First-principles data

According to SevenNet-l3i5 (machine-learned potential), a neutral zinc-site vacancy (next to 8 Cd, 2 Pd and 2 Zn) in orthorhombic Zn2Cd4PtPd (Pmm2, No. 25) (32-atom supercell, referenced to the pure elements) has a formation energy of 0.05 eV.
According to DFT-LDA, the (100) monoclinic MoW2Nb2 surface (C2/m, No. 12) (film thickness 12.9 Å) has a calculated band gap of 0.00 eV.
According to DFT (PBE), orthorhombic Sn8CuAu (C222, No. 21) has an electronic DOS in a window of about ±0.2 eV centered on the Fermi energy of 0.447 states/eV per atom.
According to DFT (PBEsol), monoclinic CuCo (C2/m, No. 12) has an electronic DOS in a window of about ±0.2 eV centered on the Fermi energy of 0.953 states/eV per atom, a DOS spin polarization near EF of -62.55 % and a largest atomic spin magnetic moment of 1.616 μ_B.
According to DFT (PBE), the (001) FeSi-type AlPt surface (film thickness 4.9 Å) (remark: doubtful: it includes the strain energy of another functional's geometry) has an E_surf of 1.42 J m-2.
According to HSE06@PBE, the (100) orthorhombic ordered Mg0.5Zn0.5O surface (Pmn2_1, No. 31) (film thickness 8.2 Å) has an E_vac − E_VBM of 7.21 eV.
At the PET-MAD-S 1.6 (machine-learned potential) level, the (001) orthorhombic molybdenum digermanide surface (film thickness 17.1 Å) shows an E_surf of 2.54 J m-2.
According to optB86b-vdW, a 2D form of ordered Mo0.75W0.25S2 has an EA of 4.37 eV.
According to DFT (PBEsol), the (11-20) trigonal CuAl2 surface (P-3m1, No. 164) (film thickness 4.3 Å) (remark: doubtful) has a work function φ of 4.27 eV.
At the MACE-MPA-0+D3(BJ) (machine-learned potential) level, ZnSnP2 (Fdd2) shows an average volume per atom of 22.6 Å^3/atom.
At the PBE+D3(BJ) level, α-Bi2SeO5 shows a lattice constant a of 11.39 Å, a lattice parameter b of 16.42 Å and a c of 5.524 Å. In the lab, it shows a = 11.425, b = 16.244, c = 5.487 Å (293 K, diffraction, on the paper's own axes).
According to DFT (PBEsol), the (10-10) 1T-rhodium ditelluride surface (P-3m1, No. 164) (film thickness 13.5 Å) has a mean nearest-neighbour (NN) spacing of 2.585 Å, a vertical distance between the film's topmost and bottommost nuclei of 11.88 Å and a shortest interatomic distance d_min of 2.540 Å.
At the DFT (PBEsol) level, rhombohedral V2CSi (R-3m, No. 166) shows an electronic DOS in a window of about ±0.2 eV centered on the Fermi energy of 0.964 states/eV per atom and a mean magnitude of the group velocity on the Fermi surface of 2.866 10⁵ m/s.
At the PW91 level, the (100) orthorhombic Al3Ga2P3As2 surface (Imm2, No. 44) (film thickness 7.9 Å) shows an E_vac − E_VBM of 5.50 eV.
According to r2SCAN meta-GGA, tetragonal CaSr2AsBr3 (P4/mmm, No. 123) has a calculated band gap of 1.80 eV.
According to DFT (PBEsol), tetragonal Na6AsPSe8 (P-4, No. 81) has a B0 of 23 GPa.